Computed values

Hg3ZnS4 (P-43m); HSE06; calculated direct band gap 1.04 eV; calculated band gap in the presence of spin-orbit coupling 1.04 eV
trigonal Fe<sub>3</sub>Ba<sub>3</sub>SbSi<sub>2</sub>O<sub>14</sub> (P321); HSE06; calculated electronic band gap 4.03 eV
tetragonal GaFe<sub>4</sub> (I4/m); r2SCAN; total magnetic moment per atom 2.08 μB/atom
monoclinic NbSc<sub>2</sub>C<sub>2</sub> (C2/c); r2SCAN; ρ 4.68 g/cc; energy above the convex hull of competing phases 29 meV atom⁻¹; cohesive energy E<sub>c</sub> 6.62 eV/atom; density of states at the Fermi energy 0.35 per eV per atom
Cd3(BO3)(PO4) (Pna21); r2SCAN; high-frequency dielectric constant ε<sub>∞</sub> (r2SCAN) 3.30
tetragonal GaNi<sub>2</sub>Ti<sub>2</sub> (P4<sub>2</sub>/mnm), (101) slab, nonmagnetic calculation; r2SCAN; workfunction 4.06 eV
tetragonal Al<sub>3</sub>AgAs<sub>2</sub>Te<sub>2</sub> (P-4m2); HSE06; calculated direct band gap 1.63 eV; calculated band gap in the presence of spin-orbit coupling 1.47 eV
TiSn2O4 (P42/mbc); r2SCAN; calculated electronic band gap 1.23 eV; vs lab value: band gap 1.5 eV (powder, surface photovoltage spectroscopy)
β-ZnPrPO (R-3m); r2SCAN; rigidity modulus 56 GPa; Young's modulus 141 GPa
cubic RuSeS (P2<sub>1</sub>3); r2SCAN; B<sub>0</sub> 164 GPa
orthorhombic Ir<sub>2</sub>MgB<sub>2</sub> (Fddd), (111) slab, slab: large; r2SCAN; r²SCAN adsorption energy of OH -1.04 eV; r²SCAN adsorption energy of OOH 2.39 eV; OH adsorption energy minus OOH adsorption energy with the r2SCAN meta-GGA functional -3.426 eV
YbO (Fm-3m), (211) surface; r²SCAN+rVV10; surface energy σ 1.80 J m⁻²
trigonal Ti<sub>9</sub>C<sub>2</sub>N<sub>4</sub> (P-3c1); PBEsol; B<sub>0</sub> 234 GPa
GdMn2Ge2 (I4/mmm), (103) surface; r2SCAN (remark: on (103), N next to Gd and Mn, H to Ge and Mn); final-state energy for NH<sub>3</sub> dissociation onto adjacent sites (r2SCAN) -0.70 eV
rhombohedral Ni<sub>6</sub>HfSi<sub>4</sub> (R-3m), (11-26) slab; r2SCAN; workfunction 4.59 eV
cubic Zr<sub>4</sub>Sb<sub>3</sub> (I-43d); r²SCAN+rVV10; formation enthalpy -0.81 eV/atom
tetragonal Al<sub>4</sub>Ni<sub>15</sub>Mn (P4/mmm); r2SCAN; B<sub>0</sub> 198 GPa
triclinic SnZnCu<sub>2</sub>Se<sub>3</sub>S (P1); r2SCAN; formation enthalpy -0.50 eV/atom
monoclinic SnCdAg<sub>2</sub>Se<sub>3</sub>S (Cm); HSE06; calculated direct band gap 0.81 eV; calculated band gap in the presence of spin-orbit coupling 0.77 eV
CaY2O (R-3m), (11-20) surface; r2SCAN; workfunction 2.87 eV
ilmenite-type SnTiO<sub>3</sub>; a search for hops corrected in HSE06 (with a learned potential, which alone relaxed some or all structures); HSE06 migration barrier of interstitial Cu along the lowest-energy path 1.004 eV
monoclinic SbAsSe<sub>3</sub> (P2<sub>1</sub>/c); r2SCAN; formation enthalpy -0.20 eV/atom
cubic Ti<sub>3</sub>HfN<sub>4</sub> (Pm-3m); r2SCAN; B<sub>0</sub> 288 GPa
tetragonal IrTaTi<sub>4</sub> (P4/mmm), (110) slab; r2SCAN; workfunction 4.33 eV